formula	symmetry	system	functional	remark	result	expt.
NbSbO5	Cc	-	PBE	doubtful	direction-averaged hole mass m_h (harmonic mean) 3.389 m0	-
spinel CdAl2S4	-	-	PBEsol	-	volumetric mass density 3.631 g/cm3; average nearest-neighbor distance ⟨d_NN⟩ 2.433 angstrom; unit cell dimension a 10.25 angstrom; mean distance d_avg of the 4 nearest atoms from the Cd site 2.472 angstrom	density = 3.65 g/cm³ (spinel, metastable high-pressure phase, X-ray density), a = 10.24 Å (spinel, metastable high-pressure phase)
SnGeSi2O8	Imm2	-	PET-MAD-S 1.6 (machine-learned potential)	-	volume 9 Å3/atom	-
Heusler TmCu2In	-	-	r2SCAN	-	ΔE_f -0.2 eV atom⁻¹	-
Sr2HfTiO6	P4/mmm	-	revTPSS	doubtful	electron effective mass m* 0.66 m0	-
Ba3SnTi2O9	P4/mmm	at 16 GPa	HSE06	-	computed direct band gap 3.525 eV	-
ordered Cs0.5Li1.5S	P-3m1	+2% biaxial strain in the (0001) plane	r2SCAN	-	unit cell dimension a 6.058 angstrom; c-axis lattice parameter 6.081 angstrom; volumetric mass density 1.872 g/cm3; average nearest-neighbor distance ⟨d_NN⟩ 2.501 angstrom; minimum first-shell distance around S 2.227 angstrom; longest S–neighbour distance in the first coordination sphere 2.227 angstrom	-
Ti3C2 MXene	P63/mmc	-	r2SCAN	-	volume 12 Å3/atom	-
ScIn2GaO6	P-6m2	-	r2SCAN	-	lowest ω_opt(Γ) (< 0 if imaginary) 80.41 cm^-1	-
CsCl-type YRh	-	-	r2SCAN	without LO-TO splitting	highest Γ-point phonon frequency 147 cm^-1	-
MgGeN2	R3m	-0.75% biaxial strain in the (0001) plane	r2SCAN	-	volume 12 Å3/atom	-
ordered BiSbS1.5Se1.5	R3m	+1% uniaxial strain along [1-100]	r²SCAN+D3(BJ)	-	electron effective mass m* 0.21 m0	-
NaFeNb2O6	P4/mmm	at 10 GPa	r2SCAN	-	net magnetic moment μ 0.3 Bohr magnetons per atom	-
Ba2AlTaO6	P4/mmm	at 12 GPa	PBE	-	computed energy band gap 0.9 eV	-
Co6PdNi	Pm	-	EAM (force field)	-	VRH shear modulus G 58.77 GPa; VRH Young's modulus 158.5 GPa; Poisson's ratio (Voigt–Reuss–Hill average) 0.348; isotropic aggregate V_P 5.243 km s⁻¹; polycrystalline transverse sound velocity 2.528 km s⁻¹; Debye characteristic temperature from elastic data 372.6 K	-
Ba2TiSnO6	P4/mmm	-1.5% biaxial strain in the (001) plane	PBE	-	lattice strain Δd/d_0 of the (001) planes 1.106 %	-
Ca4VMn2O10	I4/mmm	-	PBE+U	-	net magnetic moment μ 0.4 Bohr magnetons per atom	-
Be15Tm6Fe8	Fm-3m	-	PBE	-	volume 13 Å3/atom	-
AuAg2Sn	Pmm2	-1.6% biaxial strain in the (010) plane	PBEsol	-	volume 19 Å3/atom	-
Sn8C7Ge	P3m1	-	LDA	-	N(E) within ~0.4 eV of E_F 0.137 states/eV per atom	-
Rb3Ta2NbO9	P-3m1	-	SevenNet-l3i5 (machine-learned potential)	-	elastic stiffness constant C44 131.7 GPa	-
ordered Ge0.125Si0.875	R3m	-	r2SCAN	-	volume 20 Å3/atom	-
Zn4SSeTe2	P3m1	-	PET-OMat-S (machine-learned potential)	-	volume 26 Å3/atom	-
Mg5HgTe6	P3m1	-	MACE-MPA-0 (machine-learned potential)	-	volume 35 Å3/atom	-
VTi3Si8	Pmm2	on the lattice of HfTi3Si8	PBEsol	-	average nearest-neighbor distance ⟨d_NN⟩ 2.509 angstrom; mean distance d_avg of the 10 nearest atoms from the V site 2.641 angstrom	-
CaO	-	2D slab	MACE-MPA-0 (machine-learned potential)	-	average in-plane Young's modulus of the sheet 128.5 N/m	-
Ag3Cu3Sn2	Pm	+2% uniaxial strain along [001], other dimensions held	r2SCAN	-	average nearest-neighbor distance ⟨d_NN⟩ 2.744 angstrom; minimum first-shell distance around Sn 2.706 angstrom; longest Sn–neighbour distance in the first coordination sphere 3.172 angstrom	-
HfSiO4	Cmmm	at 3 GPa	PBEsol	-	computed energy band gap 1.8 eV	HfSiO4 (amorphous) at ambient pressure: band gap = 6.0 eV
ordered Sn0.5Ge0.5Sb2S4	Cm	-	SevenNet-0 (machine-learned potential)	-	ΔE_f -0.2 eV atom⁻¹	-
GaAl6Sb7	I-4m2	-	PBE	doubtful: it includes the strain energy of another functional's geometry	ΔE_f -0.2 eV atom⁻¹	-
MoGeSi	I4mm	-	PBEsol	-	N(E) within ~0.2 eV of E_F 0.135 states/eV per atom	-
CuCrS2	R3m	-	PBEsol	-	volume 16 Å3/atom	volume = 16.35 Å³/atom (diffraction)